Calculated properties

* In₂PAs (space group P4̄m2, no. 115): PBEsol0 calculated direct band gap 1.032 eV
* Ge₃Si₃P₄As₂, two-dimensional (2D) nanosheet, +4% biaxial strain in its plane: HSE06@PBE calculated direct band gap 2.227 eV
* MoS₂, two-dimensional (2D) nanosheet, -2.4% biaxial strain in its plane: DFT (LDA) calculated direct band gap 1.971 eV
* Ba₃ZrTi₂O₉ (space group Pmm2, no. 25), at 1.5 GPa: DFT-r2SCAN calculated direct band gap 2.970 eV
* Al₂AsSb (space group P3m1, no. 156): DFT-PBE calculated direct band gap 0.334 eV
* Ga₈Se₅S₃ (space group P3m1, no. 156): HSE06@PBE calculated direct band gap 1.910 eV
* Cd₅ZnS₆ (space group R3, no. 146): DFT-PBE calculated direct band gap 1.302 eV
* GaScN₂ (space group P3m1, no. 156): DFT-HSE06 calculated direct band gap 3.356 eV
* InAl6P5As2 (space group Imm2): DFT-PBEsol calculated direct band gap 1.097 eV
* LiScO₂ (space group I4₁/amd, no. 141): GW (G0W0@PBEsol) calculated direct band gap 6.288 eV
* GaAl₃N₄ (space group Cm, no. 8), +0.5% biaxial strain in the (001) plane: DFT-PBEsol calculated direct band gap 3.398 eV; vs measured: Al0.75Ga0.25N (alloy, wurtzite, P63mc): band gap 5.25 eV (film, 300 K, deep-UV photoluminescence)
* Rb₂BrCl (space group P4/mmm, no. 123), on the lattice of Cs2BrCl: PBE0@PBE calculated direct band gap 5.990 eV
* CdCl₂ (space group R3̄m, no. 166), -1% biaxial strain in the (0001) plane: HSE06@PBE calculated direct band gap 4.956 eV; vs measured: unstrained CdCl2 (R-3m): band gap 6.4 eV (single crystal, near-normal-incidence reflectance)
* In₂SeS, two-dimensional (2D) nanosheet: HSE06@PBE calculated direct band gap 2.349 eV
* RbBa₄Sb₃O (space group I4/mcm, no. 140), on the lattice of KBa4Sb3O: DFT-PBEsol calculated direct band gap 0.942 eV
* Al₃InP₄ (space group P4̄3m, no. 215), +1% biaxial strain in the (001) plane, other dimensions held: r²SCAN+D3(BJ) calculated direct band gap 2.019 eV
* BN (space group P-6m2): DFT (LDA) calculated direct band gap 4.304 eV; vs measured: BN (hexagonal (h-BN), P63/mmc): smallest direct gap 6.4 eV (film, 300 K, photocurrent spectroscopy)
* YSc₂In₂N₅ (space group Imm2, no. 44): DFT-HSE06 calculated direct band gap 2.417 eV
* lisitsynite (KBSi₂O₆), +3% uniaxial strain along [001], other dimensions held: DFT-PBEsol calculated direct band gap 5.310 eV
* NiPS₃ (space group C2/m, no. 12): PBE0 calculated direct band gap 3.700 eV, maximum site-projected spin moment 1.466 μ_B; vs measured: band gap 1.6 eV, ordered moment 1.05 μB (for Ni, by neutron diffraction)
* smithsonite (ZnCO₃), -3% biaxial strain in the (10-10) plane: HSE06@PBE calculated direct band gap 6.764 eV
* ZrGe₂N₄ (space group R3m, no. 160): WC calculated direct band gap 0.725 eV
* PbSrTi₂O₆ (space group P4mm, no. 99): DFT-PBE calculated direct band gap 2.441 eV
* InAl2P2As (space group P3m1), +1.12% shear strain between [1-100] and [11-20]: GW (G0W0@PBE) calculated direct band gap 1.353 eV